Calculated properties

D03 Fe$_{3}$Ga, at 2 GPa; GGA-PBEsol; volume: 11.5 Å³/atom; vs measured: Fe3Ga (Pm-3m) at ambient pressure: volume = 12.67 Å³/atom (diffraction)
Y$_{2}$ScIn$_{2}$ (No. 71); r²SCAN; lattice constant a: 4.606 Å; lattice constant b: 6.544 Å; lattice constant c: 9.161 Å; density: 5.441 g/cm³; mean distance to the nearest neighbour: 3.052 Å
TlTeH (P-1); r2SCAN+rVV10 (remark: without LO-TO splitting); top optical phonon: 4338 cm-1
MgY$_{2}$O$_{4}$ (No. 227); rSCAN (remark: doubtful: it includes the strain energy of another functional's geometry); energy of formation: -3.46 eV/atom
NaLi$_{2}$BrI$_{2}$ (No. 139), at 3 GPa; r²SCAN (remark: without LO-TO splitting); top optical phonon: 213 cm-1
CaZnGeH (No. 129), on the lattice of CaNiGeH; SCAN; density of states within about 0.2 eV of the Fermi level: 0.239 states/eV per atom
LaPdNiZn (No. 160); SevenNet-l3i5 (machine-learned potential); volume: 19.5 Å³/atom
YNi$_{4}$Sn (No. 65); GGA-PBEsol; lowest optical phonon at the zone centre (negative if imaginary): 84.79 cm⁻¹
HfPdNi2Ge2 (P4mm), +2% biaxial strain in the (001) plane; r²SCAN; lattice constant a: 3.837 Å; lattice constant c: 6.062 Å; density: 10.19 g/cm³; mean distance to the nearest neighbour: 2.453 Å; shortest distance from Pd to its first shell of neighbours: 2.514 Å; longest distance from Pd to its first shell of neighbours: 3.342 Å
Hf$_{2}$WNi (No. 123); r²SCAN; lowest optical phonon at the zone centre (negative if imaginary): 89.00 cm⁻¹
BaYAgSe$_{3}$ (No. 63); optB86b-vdW; calculated smallest direct gap: 1.591 eV
Ca$_{3}$Hf$_{3}$Sb$_{2}$P$_{4}$ (No. 2); optB86b-vdW (remark: doubtful: it includes the strain energy of another functional's geometry); energy of formation: -1.10 eV/atom
NiCu$_{2}$ (No. 189); PBEsol+DMFT; largest lasting moment of a d shell in the paramagnet: 0.207 μB; largest instantaneous moment of a d shell: 0.974 μB; mass enhancement of the quasiparticles: 1.614
Ga3AsSb2 (P3m1), at 6 GPa; GGA-PBEsol; volume: 24.4 Å³/atom
half-Heusler TiPtGe (F-43m), +1.5% biaxial strain in the (110) plane; SCAN+rVV10; volume: 17.4 Å³/atom
TaRhCo (No. 194); GGA-PBEsol; energy of formation: -0.40 eV/atom